DFT results

Ra2WO5 [Pnma]
functional: HSE06
computed band gap: 4.18 eV

Sc2C [P-3m1]
functional: r²SCAN
elongation of the Wulff shape: 1
flatness of the minimum-surface-energy crystal shape: 1.37
Wulff-shape surface energy Σγ_hkl A_hkl/ΣA_hkl: 1.22 J/m^2
nanoparticle formation energy (size 5 nm): -0.369 eV per atom

M'-type GdTaO4
functional: an estimate of Ce³⁺'s light (PBEsol ΔSCF and a learned potential's force constants, scaled to measurement)
estimated Ce³⁺ 5d→4f emission energy: 2.84 eV

TiSnO4 [P-421m], (110) surface
functional: r²SCAN
E_ad (intact H2, r2SCAN): -0.18 eV

HfTiB4 [P6/mmm], (10-12) surface
functional: r²SCAN
remark: on (10−12), with the saddle 0.60 eV below the gas
r2SCAN H2O(g) dissociative chemisorption barrier: 0.00 eV

NaNb3O8 [Ibam]
functional: r²SCAN
magnetic moment: 0.00 μB per atom

CuGeAsTe [I2_12_12_1], (112) face
functional: r²SCAN
E_ad (intact CH4, r2SCAN): -0.05 eV

Cu2GaAlSe4 [I-4]
functional: r2SCAN+rVV10
elastic shear modulus: 32 GPa
E-modulus: 83 GPa

tetradymite (Bi2Te2S)
functional: the RPA on parting layers (on PBEsol's orbitals, with r2SCAN+D4's spacing and relaxation)
exfoliation energy in the random phase approximation: 18.2 meV/Å²

Nb6NiRh [Pm-3]
functional: r²SCAN
computed band gap: 0.00 eV

Tl5Ag3(P2S6)2 [C2/c]
functional: r²SCAN
r2SCAN high-frequency relative permittivity: 6.52

Ag2CdGeTe2Se2 [C2]
functional: HSE06
computed band gap: 0.72 eV

AgPtAsS2 [Cmc2_1], (010) face
functional: r2SCAN+rVV10
E_vac − E_CBM (semilocal DFT): 4.26 eV
semilocal ionization energy: 4.48 eV

ZrSeS [P3m1]
functional: the study of doping limits (r2SCAN+rVV10, against HSE06's band edges)
n-type Fermi-level limit below E_C: -0.86 eV

ZrNbAg [P4/nmm]
functional: r²SCAN
magnetic moment: 0.00 μB per atom

TeO2 [P2_12_12_1]
functional: HSEsol
computed min. direct gap: 4.47 eV
crystal density: 5.79 g/cm^3
E_hull (compound itself excluded from the hull): 5 meV/atom
experiment: TeO2 (alpha-TeO2 (paratellurite), P41212): smallest direct gap = 3.79 eV (powder, diffuse reflectance spectroscopy); TeO2 (α (paratellurite), P41212): density = 6 g/cm³ (single crystal)

KZnSb [P63/mmc]
functional: r2SCAN+rVV10
bulk modulus: 30 GPa

CaO2 [C2/c]
functional: r²SCAN
crystal density: 3.24 g/cm^3
E_hull (compound itself excluded from the hull): -5 meV/atom
cohesive energy: 4.75 eV per atom
experiment: CaO2 (I4/mmm): density = 3.23 g/cm³

Hf2CuN [Cmcm]
functional: r²SCAN
crystal density: 12.55 g/cm^3
E_hull (compound itself excluded from the hull): 44 meV/atom
cohesive energy: 6.40 eV per atom
total DOS at the Fermi energy: 0.35 per eV per atom

HgZn3Se4 [Pmn2_1], Hg-site Cu
functional: the study of a defect (r2SCAN+rVV10, against HSE06's band edges, with one trapped carrier's self-interaction removed)
defect formation energy E_f (E_F at midgap, most favorable chemical potentials): 0.27 eV

Ti3Nb13 [Pm-3m]
functional: r²SCAN
magnetic moment: 0.22 μB per atom

PtAs [P63/mmc], (10-11) surface
functional: r²SCAN
E_surf: 0.55 J/m^2

MgAlO(PO4) [P2_1/c]
functional: HSE06
computed min. direct gap: 7.11 eV

Zn4Ti5SnO16 [Cm]
functional: r2SCANh
mean atomic volume: 11.0 Å³ per atom

ScSiSe3 [P-31m]
functional: r²SCAN
magnetic moment: 0.00 μB per atom

Ag2SiF6 [C2/m]
functional: r2SCAN+rVV10
formation energy per atom: -2.49 eV per atom

Zn2SeS [I-42d]
functional: r²SCAN
hydrogenic donor binding energy: 28.4 meV
effective Bohr radius of a hydrogenic donor: 28.0 Å
static dielectric constant for point-charge screening: 9.0

cubic MoF6
functional: HSE06+D3
computed min. direct gap: 6.36 eV
crystal density: 2.71 g/cm^3
E_hull (compound itself excluded from the hull): 24 meV/atom
experiment: density = 2.88 g/cm³ (cubic, 278 K)

Zr4GaC2 [Cmcm]
functional: PBEsol
mean atomic volume: 16.0 Å³ per atom

Sc3Rh4Zn [R-3m]
functional: r²SCAN
magnetic moment: 0.00 μB per atom

GeS [Cmcm]
functional: HSE06
computed band gap: 0.60 eV
experiment: GeS (Pnma): band gap = 1.8 eV (300 K)

Ti2SnO6 [P-31m]
functional: HSE06
mean atomic volume: 10.7 Å³ per atom